{"formula": "Sr7CaN4", "sg": "R3m", "xc": "PET-MAD-S 1.6 (machine-learned potential)", "remark": "without LO-TO splitting", "highest Γ-point phonon frequency [1/cm]": 406}
{"formula": "Zn2SnO4", "sg": "I41/amd", "case": "9 GPa", "xc": "r2SCAN+D3(BJ)-ATM", "remark": "without LO-TO splitting", "highest Γ-point phonon frequency [1/cm]": 719, "experiment": "Zn2SnO4 (inverse spinel, Fd-3m) at ambient pressure: highest zone-centre phonon = 667 cm⁻¹ (ceramic, 300 K, Raman spectroscopy)"}
{"formula": "Cd2Hg3S3Se2", "sg": "Imm2", "case": "-2.4% biaxial strain in the (001) plane", "xc": "PET-OMat-S (machine-learned potential)", "remark": "without LO-TO splitting", "highest Γ-point phonon frequency [1/cm]": 258}
{"formula": "2H delafossite CuAlO2", "xc": "GGA-PBEsol", "remark": "without LO-TO splitting", "highest Γ-point phonon frequency [1/cm]": 837, "experiment": "CuAlO2 (rhombohedral delafossite, R-3m): highest zone-centre phonon = 767.2 cm⁻¹ (Raman spectroscopy)"}